Computed values

According to r²SCAN, LiBO₂ [Pna2₁] has a V/N of 7.2 Å³ per atom. As measured, LiBO2 (P21/c) has a volume of 9.26 Å³/atom (diffraction).
According to r2SCAN+rVV10, Ba₂CdB₆O₁₂ [R3̄] has a V/N of 11.9 Å³ per atom.